At the anisotropic Eliashberg theory in PBEsol level, TmTa5B12 [Pmmm, #47] shows a superconducting critical temperature Tc (anisotropic Migdal–Eliashberg) of 4.1 K.
According to HSEsol, Ti8Ir5Ag3Sn6As2 [I-43m, #217] has a theoretical direct gap Eg^dir of 1.08 eV and a ρ_calc of 9.34 g/cm^3.
At the DFT-r2SCAN level, ScIr(BO3)2 [R-3, #148] shows a theoretical direct gap Eg^dir of 2.31 eV.
At the DFT-HSE06 level, Ba3Al2Sb4 [Pnnm] shows a theoretical direct gap Eg^dir of 0.72 eV, a ρ_calc of 4.78 g/cm^3 and an energy above the convex hull of competing phases of 39 meV/atom.
At the r2SCAN+U level, ZnNi2O4 [I4_1/a, #88] shows a magnetization M of 0.3 μB per atom.
At the r2SCAN+U level, BaZrS3 [P63/mmc] shows an E_f of -2.1 eV atom⁻¹.
At the HSE06 with spin-orbit coupling where it matters, at 300 K level, MgCdZn2Te4 [Cm, #8] (carriers: both) shows a HSE06 electron DOS mass of 0.13 mₑ and a hole density-of-states effective mass (HSE06) of 0.53 mₑ.
According to r2SCAN, from the optical spectrum, Hf7C5Cl4 [P3m1] has a free-carrier plasma energy of 2.68 eV.
According to Boltzmann equation in the hybrid HSE06, KLuMg4S6 [R-3m, #166] (temperature: 300) has an average lattice thermal conductivity at room temperature from the Boltzmann transport equation (HSE06) of 7.71 W/m·K, a LTC in the most thermally resistive direction at room temperature from the phonon Boltzmann equation at the HSE06 level of 1.97 W/m·K, a κL anisotropy (max/min) at room temperature from the HSE06 phonon BTE of 5.37, a mean ratio of phonon linewidth to phonon frequency at room temperature from the Boltzmann equation with HSE06 force constants of 1.09 % and an off-diagonal fraction κOD/κL at room temperature from phonon Boltzmann transport at the HSE06 level of 1.85 %.
Measurements on TiF4 (Pnma) find a formation enthalpy of -1647 kJ/mol (at 298 K). At the optB86b-vdW level, TiF4 [I4/mmm, #139] shows an E_f of -3.4 eV atom⁻¹.
According to DFT-r2SCAN, the (331) facet of LiNi2Si [Fm-3m, #225] (no spin) has a work function φ of 3.8 eV.
According to DFT-r2SCAN, the (21-31) facet of RhB [P-6m2, #187] has a γ_surf of 1.8 J/m2.
According to DFT-r2SCAN, the (213) facet of PbP [I4mm, #107] has a γ_surf of 0.3 J/m2.
At the DFT-r2SCAN level, TiC2 [C2/c, #15] shows a mean atomic volume of 10 Å^3/atom.
At the DFT-r2SCAN level, the (20-21) facet of Ba3PbO [P6_3/mmc, #194] shows a γ_surf of 0.6 J/m2.
At the DFT-r2SCAN level, the (011) facet of Cs5CuNi2Al2O10 [P1, #1] shows a γ_surf of 0.3 J/m2.
At the DFT-HSE06 level, CaTe2 [Pa-3] shows a theoretical direct gap Eg^dir of 2.67 eV, a ρ_calc of 4.51 g/cm^3 and an energy above the convex hull of competing phases of 56 meV/atom.
At the DFT-r2SCAN level, the (0001) facet of Mg2BeN2 [R-3m, #166] shows a γ_surf of 1.1 J/m2.
According to AMSET (on HSE06's bands), KZnGaAs2 [Pnma, #62] (wavelength: 940, thickness: 600, diameter: 5, bias: 1.2, gap: HSE06, bands: hse06) has an electron mobility in the photodiode of 107.1 cm²/(V s) and a hole drift mobility in the photodiode of 146.8 cm²/(V s).
At the r2SCAN+rVV10 level, SrCa3Sb4S8F4 [P1, #1] shows a bulk elastic modulus of 32 GPa.
At the r2SCAN+rVV10 level, CaMgTe2 [R-3m, #166] shows a modulus of rigidity (G) of 28 GPa and a tensile modulus of 71 GPa.
According to DFT-HSE06, KNa8V3O3S9 [P2_1, #4] has a theoretical bandgap of 3.0 eV.
At the a photodiode's simulation (drift-diffusion, with HSE06's gap and AMSET on r2SCAN's bands) level, ZrSnO4 [P2/c] (wavelength: 193, thickness: 1200, diameter: 40, bias: 3, gap: HSE06, bands: semilocal) shows a PD bandwidth of 9.54 GHz, a quantum efficiency η at λ = 193 nm of 100 %, a bandwidth-efficiency product of 9.54 GHz and a saturation current density J_sat of 1691.7 A/cm².
Measurements on In2O3 (Ia-3) find an ionisation energy of 8.15 eV. According to DFT-r2SCAN, the (111) facet of c-In2O3 has an ionization energy of 6.4 eV.
When ZrCoBi (F-43m) is measured, the thermal conductivity is 16.2 W/(m K) (polycrystal, 98.1% dense, 295 K, less the electrons' part, laser flash) and the thermal conductivity is 9 W/(m K) (polycrystal, 295 K, less the electrons' part). According to DFT-r2SCAN, ZrCoBi [F-43m] has an aa component of the lattice thermal conductivity tensor at room temperature (BTE with r2SCAN force constants) of 17.20 W/m·K, a lattice thermal conductivity along the b axis at room temperature (BTE, r2SCAN) of 17.20 W/m·K, a κL along c at room temperature (r2SCAN-BTE) of 17.20 W/m·K, a phonon mean-free-path at a normalised accumulated thermal conductivity of 0.5 at room temperature (Peierls–Boltzmann equation, r²SCAN) of 59.9 nm, an average LTC at room temperature excluding isotope scattering, from r2SCAN Boltzmann transport calculations of 17.51 W/m·K and a τ_4ph⁻¹/τ_tot⁻¹ for heat-carrying modes (r2SCAN-BTE, T = 300 K) of 4.0 %.
At the r2SCAN+rVV10 level, the (0001) facet of MgTeS3 [R3c, #161] shows a γ_surf of 0.3 J/m2.
As measured, La2W3O12 (alpha, modulated scheelite-type, C2/c) has a highest zone-centre phonon of 950 cm⁻¹ (powder, 300 K, Raman scattering). According to r2SCAN0, La2W3O12 [C222, #21] (remark: without LO-TO splitting) has a top zone-centre optical mode of 1029 1/cm.
At the r2SCAN+rVV10 level, the (201) facet of Ta2Fe2SnTe [P-4m2, #115] (no spin) (remark: may be polar) shows a γ_surf of 2.5 J/m2.
According to r2SCAN+rVV10, the (11-21) facet of Cs2Au6Br [P-3, #147] has a work function φ of 3.5 eV.
According to r2SCAN+rVV10, the (103) facet of LaZnPO [P4/nmm, #129] (remark: may be polar) has a γ_surf of 1.1 J/m2.
At the HSE06 with spin-orbit coupling level, In2Ga2GeSiAs4 [Imm2, #44] (donors: 10, acceptors: 10, bias: 0.3) shows a theoretical minimum direct gap minus fundamental gap of 0.00 eV and an electron density-of-states effective mass on the n side of 0.15 mₑ.
According to G₀W₀@r2SCAN, Na2AlGeO3N [Pmn21] has a G₀W₀ onset energy for fast impact ionization by hot electrons of 11.7 eV, a one-shot GW band gap adopted for the impact-ionization rate calculation of 3.78 eV, an onset of fast hole impact ionization (II) in one-shot GW of 14.0 eV and a G0W0 quasiparticle lifetime of electrons 15 eV above the conduction band minimum of 2.44 fs.